Calculated properties

1. CuAuAg4 (C2/m, No. 12): DFT-LDA near-Fermi-level density of states (DOS, window half-width ≈ 0.2 eV) 0.277 states/eV per atom, VRH shear modulus G 36.84 GPa, Hill-averaged Young's modulus 102.3 GPa, VRH Poisson's ratio 0.388, polycrystalline longitudinal elastic wave velocity v_l 4.034 km/s, polycrystalline transverse sound velocity 1.725 km/s
2. CsSiH2 (C2): mBEEF formation energy -0.2 eV per atom
3. zinc-blende InP (F-43m), -2% biaxial strain in the (110) plane: GFN1-xTB (tight binding) (remark: without LO-TO splitting) maximum zone-center phonon frequency (no LO-TO splitting) 348 cm^-1 [experiment: unstrained InP (zinc blende, F-43m): highest zone-centre phonon = 305 cm⁻¹ (single crystal, 300 K, Raman scattering)]
4. LiICl2 (R-3m, No. 166): r2SCAN meta-GGA (remark: doubtful: it relaxed to a cell whose proportions differ from the given one's by over 8%) effective mass of electrons 1.80 m_e
5. Au2CaSnS3Te (Cm, No. 8): HSE06 hybrid DFT calculated direct band gap 1.849 eV
6. TaCo2In (Fm-3m): PBEsol+SOC magnetic moment 0.5 μ_B/atom
7. RuN2 (Pnnm): optB88-vdW near-Fermi-level density of states (DOS, window half-width ≈ 0.2 eV) 0.441 states/eV per atom
8. BaMgRh2N2 (P4/mmm, No. 123): r2SCAN meta-GGA atomic volume 18 Å3/atom